At the rev-vdW-DF2 level, Sn4PtTe10 (space group P-3m1) (at 6 GPa) shows an a of 4.099 Å, a length of lattice vector c of 28.00 Å, a mass density of 7.929 g cm⁻³, an avg. NN distance rNN of 2.910 Å, a distance from platinum to the closest atom in its first coordination shell of 2.705 Å and a maximum first-shell Pt–neighbour separation r_max of 2.705 Å.
At the PBE level, Mn4LaP4 (space group I4/m) shows an a of 7.840 Å and a length of lattice vector c of 4.149 Å.
At the PBE+U level, FeLiSiO4 (space group Pnma) shows an a of 10.19 Å, a lattice parameter b of 5.857 Å and a length of lattice vector c of 4.796 Å.
According to PBEsol, InAg (space group C2/m) has an a of 5.079 Å, a lattice parameter b of 3.488 Å, a length of lattice vector c of 4.847 Å, a mass density of 9.161 g cm⁻³, an avg. NN distance rNN of 2.851 Å and an angle β between the conventional lattice vectors a and c of 109.9 °.
At the PBE level, Sn2HgSeTe2 (space group P-3m1) (-0.5% biaxial strain in the (0001) plane) shows an a of 4.398 Å, a length of lattice vector c of 10.63 Å, a mass density of 7.200 g cm⁻³, an avg. NN distance rNN of 3.076 Å, a distance from mercury to the closest atom in its first coordination shell of 3.113 Å and a maximum first-shell Hg–neighbour separation r_max of 3.113 Å.
According to PBEsol, NiCoGeSi (space group P21) (+2% (001) biaxial strain) has an a of 4.595 Å, a lattice parameter b of 4.616 Å, a length of lattice vector c of 4.433 Å, a mass density of 7.713 g cm⁻³, an avg. NN distance rNN of 2.346 Å and a distance from cobalt to the closest atom in its first coordination shell of 2.305 Å.
At the PBE level, SnRu2Sr3O9 (space group Cmmm) (-0.75% (001) biaxial strain) shows an a of 5.647 Å, a lattice parameter b of 16.92 Å, a length of lattice vector c of 4.035 Å, a mass density of 6.269 g cm⁻³, an avg. NN distance rNN of 2.148 Å and a distance from tin to the closest atom in its first coordination shell of 2.017 Å.
At the LDA level, ordered In0.5Ga0.5As0.5Sb0.5 (space group R3m) (+1% (0001) biaxial strain) shows an a of 4.311 Å, a length of lattice vector c of 21.03 Å, a mass density of 5.610 g cm⁻³, an avg. NN distance rNN of 2.596 Å, a distance from indium to the closest atom in its first coordination shell of 2.608 Å and a maximum first-shell In–neighbour separation r_max of 2.726 Å.
At the PBE level, Heusler Co2FeGe (space group Fm-3m) (pressurized to 2.5 GPa) shows an a of 5.710 Å, a mass density of 8.788 g cm⁻³, an avg. NN distance rNN of 2.473 Å, a distance from germanium to the closest atom in its first coordination shell of 2.473 Å, a maximum first-shell Ge–neighbour separation r_max of 2.473 Å and a relative volume change of -1.305 %. Experiment gives Co2FeGe (Fm-3m) at ambient pressure a = 5.738 Å (298 K).
According to PBE+U, Sr3CoRhO6 (space group C2/c) has an a of 9.301 Å, a lattice parameter b of 9.656 Å, a length of lattice vector c of 6.753 Å and an angle β between the conventional lattice vectors a and c of 92.90 °.
At the PBEsol level, KNi2In9 (space group P6/mmm) shows an a of 8.697 Å, a length of lattice vector c of 4.305 Å, a mass density of 7.005 g cm⁻³, an avg. NN distance rNN of 2.791 Å, a distance from potassium to the closest atom in its first coordination shell of 3.813 Å and a maximum first-shell K–neighbour separation r_max of 4.349 Å. When KNi2In9 (P6/mmm) is measured, a = 8.791, c = 4.238 Å (293 K, diffraction).
At the PBE level, PbFCl-type BaFCl ([110] axis strained uniaxially by +1%) shows an a of 4.459 Å, a length of lattice vector c of 7.304 Å, a mass density of 4.386 g cm⁻³, an avg. NN distance rNN of 2.867 Å, a distance from barium to the closest atom in its first coordination shell of 2.681 Å and a maximum first-shell Ba–neighbour separation r_max of 2.681 Å. Measurements on unstrained BaFCl (P4/nmm) find a = 4.394, c = 7.225 Å (diffraction). Measurements on unstrained BaFCl (tetragonal, P4/nmm) find a density of 4.51 g/cm³ (291 K).